rutile SnO₂ in No. 136, under biaxial strain of -2.4% in the (001) plane, other dimensions fixed by GGA-PBEsol => direction-averaged hole mass mh (harmonic mean) 1.352 m0, E(ε) − E(0) 19.14 meV atom⁻¹, average in-plane stress (tensile positive) -10.79 GPa
RuAl₂ in No. 123 by GGA-PBEsol => (ρλ)_ab 9.261 10⁻¹⁶ Ω m², ρ0 × λ (∥ c) 12.84 10⁻¹⁶ Ω m²
MgNiP in F-43m by r²SCAN => DOS near EF (about ±0.2 eV) 0.504 states/eV per atom, average Fermi velocity 5.732 10⁵ m/s
hexagonal close-packed Y by DFT-LDA => DOS near EF (about ±0.2 eV) 1.974 states/eV per atom, average Fermi velocity 2.782 10⁵ m/s
GaP, P = 4 GPa by GW (G₀W₀@PBE) => theoretical minimum direct band gap 3.056 eV; vs experimental value: GaP (F-43m) at ambient pressure: smallest direct gap = 2.78 eV (298 K, at zone centre)
ScAuAl in No. 186 by revPBE => volume 19.0 Å³/atom
HfTiGe in No. 160 by GGA-PBE (remark: doubtful: it includes the strain energy of another functional's geometry) => E_f -0.15 eV per atom
ordered Ga₀.₅Al₀.₅N in No. 123 by DFT-LDA => frequency of the lowest Γ-point optical mode (negative values denote imaginary frequencies) 238.7 1/cm
ordered CdS₀.₅Se₀.₅ in No. 115, +2% strain along [001], no Poisson relaxation by GGA-PBEsol => CBM effective mass 0.07 m0
B2 AuZn in Pm-3m, +1.6% biaxial strain in the (001) plane by GGA-PBEsol => DOS near EF (about ±0.2 eV) 0.231 states/eV per atom, average Fermi velocity 14.77 10⁵ m/s, isotropically averaged Drude plasma energy 9.501 eV, Drude ħω_p (ab-plane component) 9.526 eV, ωp ∥ c 9.451 eV, mean ρ0 × λ over crystal directions 8.100 10⁻¹⁶ Ω m²
CuAu-ordered In₀.₅Ga₀.₅P by DFT-LDA => CBM effective mass 0.08 m0; vs experimental value: In0.5Ga0.5P (alloy, F-43m): electron mass = 0.092 m_e (film, optically detected cyclotron resonance)
O3-NaRhO2 in R-3m by GGA-PBEsol => volume 10.7 Å³/atom; vs experimental value: volume = 10.75 Å³/atom (diffraction)
alpha-quartz SiO₂, +1% equibiaxial strain in (0001) by PET-OMat-S (machine-learned potential) => Tr(κL)/3 at 300 K 4.522 W/(m·K), lattice thermal conductivity perpendicular to the c axis at 300 K 3.832 W/(m·K), lattice thermal conductivity κL along c at 300 K 5.901 W/(m·K), mean phonon thermal conductivity κph at 300 K, excluding phonon-isotope scattering 4.531 W/(m·K); vs experimental value: unstrained SiO2 (quartz, P3121): thermal conductivity = 7.6 W/(m K) (293 K), thermal conductivity = 11.4 W/(m K) (single crystal, along c, 273 K); unstrained SiO2 (α-quartz, P3121): thermal conductivity = 0.0621 W/(cm K) (single crystal, in the basal plane, 300 K)
zincblende BeSe in No. 216, -1.5% equibiaxial strain in (001) by HSE06@PBE => theoretical band gap 3.28 eV; vs experimental value: unstrained BeSe (F-43m): band gap = 4.2 eV
CdGeN₂ in No. 166 by PBE+D3(BJ) (remark: without LO-TO splitting) => highest phonon wavenumber at q = 0 (without LO–TO splitting) 594 1/cm
B1 LiBr by r2SCAN+rVV10 => volume 20.1 Å³/atom; vs experimental value: volume = 20.81 Å³/atom (diffraction)